First-principles data

Formula & Symmetry & System & Theory & Remark & Result & lab value \\
\hline
Nb2Pd3 & Immm & +1.5% uniaxial strain along [010] & MACE-MPA-0 (machine-learned potential) & - & strain-induced change in total energy 1.681 meV/atom; uniaxial stress (tension positive) 2.270 GPa & - \\
HgZn3Se3Te & R3m, #160 & - & GGA-PBEsol & - & lowest zone-centre optic mode frequency (negative when imaginary) 24.20 cm⁻¹ & - \\
SrCaRuH6 & F-43m & - & GGA-PBEsol & - & mean atomic volume 11.0 Å³/atom & - \\
In4PAsSb2 & Pmm2, #25 & - & optPBE-vdW & - & formation energy per atom -0.13 eV atom⁻¹ & - \\
InAlO2 & Pna21, #33 & - & r²SCAN & - & direction-averaged hole mass mh (harmonic mean) 0.407 m0 & - \\
omega-phase Ti & - & under uniaxial strain of +2.4% in the [1-100] direction & r²SCAN & without LO-TO splitting & highest optical phonon frequency at Γ 233 cm⁻¹ & - \\
Sr2YAgSe4 & P2/m, #10 & - & vdW-DF-cx & - & average electron effective mass 0.42 m0 & - \\
Ta4GaAlC2 & P-6m2, #187 & - & r2SCAN+D3(BJ)-ATM+SOC & - & theoretical band gap 0.00 eV & - \\
WMoGe4 & P4/mmm, #123 & - & PBEsol+DMFT & - & highest long-lived on-site d-electron moment in the paramagnetic (PM) phase 0.034 Bohr magnetons; largest instantaneous d-shell moment m_inst 1.711 Bohr magnetons; m*/m_band 1.039 & - \\
SrLaPt2P2 & P-3m1, #164 & - & PET-OMAD-S (machine-learned potential) & - & G_Hill 38.11 GPa; Young's modulus E in the Hill approximation 101.0 GPa; elastic modulus C11 178.4 GPa; elastic modulus C12 97.11 GPa; elastic modulus C13 67.12 GPa; elastic modulus C33 102.9 GPa & - \\
Sb2Ti4O11 & C2/m, #12 & - & HSE & - & mean atomic volume 12.0 Å³/atom & - \\
Ta2VIr3Rh3Zn3 & Imm2, #44 & - & AM05 & doubtful: it includes the strain energy of another functional's geometry & energy relative to the composition-weighted average of TaIrRhZn and VIrRhZn in their I-4m2 forms 1.760 meV/atom & - \\
ZnPt2Si2 & C2/m & - & r2SCAN-L & - & N(E) within ~0.2 eV of EF 0.283 states/eV per atom & - \\
CaO2 & C2/c & -4.5% biaxial strain in the (001) plane & r²SCAN & - & mean atomic volume 11.7 Å³/atom & - \\
LaNi2PO & Cmcm & - & r²SCAN & - & mean atomic volume 13.7 Å³/atom & - \\
Ti4PAsBiSb & P2/m & -3% biaxial strain in the (001) plane & GGA-PBEsol & - & mean atomic volume 18.1 Å³/atom & - \\
Bi2GeO5 & Cmc21, #36 & under biaxial strain of +3% in the (001) plane & PET-MAD-S 1.6 (machine-learned potential) & - & mean atomic volume 15.5 Å³/atom & unstrained Bi2GeO5 (Cmc21): volume = 14.46 Å³/atom (diffraction) \\
VMo2N3 & R32, #155 & - & PBEsol+DMFT & - & highest long-lived on-site d-electron moment in the paramagnetic (PM) phase 0.176 Bohr magnetons; largest instantaneous d-shell moment m_inst 1.711 Bohr magnetons; m*/m_band 1.183 & - \\
ZnS & P63mc & +1% biaxial strain in the (0001) plane & r²SCAN & - & static εr 8.7 & unstrained ZnS (F-43m): static permittivity = 8.9 (300 K, oscillator fit to infrared reflectivity) \\
MgY2ScN & P4/mmm & - & SCAN+rVV10 & - & mean atomic volume 21.4 Å³/atom & - \\
GaAl2As3 & I-4m2, #119 & under biaxial strain of -2.4% in the (110) plane & LDA & - & strain-induced change in total energy 9.787 meV/atom; average in-plane stress (σxx + σyy)/2 (tensile > 0) -2.985 GPa & - \\
CsZn4BiAs2 & P4/mmm, #123 & external pressure of 2 GPa & GGA-PBEsol & without LO-TO splitting & highest optical phonon frequency at Γ 217 cm⁻¹ & - \\
NbO & R-3m & - & GGA-PBEsol & - & mean atomic volume 10.6 Å³/atom & NbO (Pm-3m): volume = 12.44 Å³/atom (diffraction) \\
TaWB & Cmcm, #63 & - & r2SCAN+SOC & - & N(E) within ~0.2 eV of EF 0.252 states/eV per atom & - \\
Ga7P3As4 & R3m, #160 & - & GAM & doubtful: it includes the strain energy of another functional's geometry & formation energy per atom -0.29 eV atom⁻¹ & - \\
zinc-blende BeS & F-43m & - & r²SCAN & - & ρ 2.364 g cm⁻³; average nearest-neighbor distance 2.108 Å; unit-cell parameter a 4.869 Å; avg. NN distance at the S site (4 neighbors) 2.108 Å & density = 2.4 g/cm³ (298 K), a = 4.86 Å (sphalerite, powder) \\
In2Al5As4Bi3 & R3m, #160 & uniaxial strain ∥ [1-100]: +1.6%, transverse dimensions constant & GGA-PBEsol & without LO-TO splitting & highest optical phonon frequency at Γ 344 cm⁻¹ & - \\
YPb2 & Cmcm, #63 & biaxially strained by +1.5% in the (100) plane, cell otherwise fixed & HSEsol+SOC & - & N(E) within ~0.2 eV of EF 0.483 states/eV per atom; strain-induced change in total energy 4.867 meV/atom; average in-plane stress (σxx + σyy)/2 (tensile > 0) 1.815 GPa & - \\
K2AcScSe4 & P2/m & - & optB86b-vdW & - & formation energy per atom -1.71 eV atom⁻¹ & - \\
Ca3CdO4 & Pm-3m, #221 & - & GGA-PBEsol & - & transverse wave speed cT in a polycrystalline solid 3.994 km/s; Debye temperature derived from elastic moduli 556.4 K & - \\
Al2B3N5 & R3m & - & evGW0@PBEsol & - & theoretical band gap 4.16 eV & - \\
Ti3Cu & Pm-3n & - & HISS+SOC & - & N(E) within ~0.2 eV of EF 0.687 states/eV per atom & - \\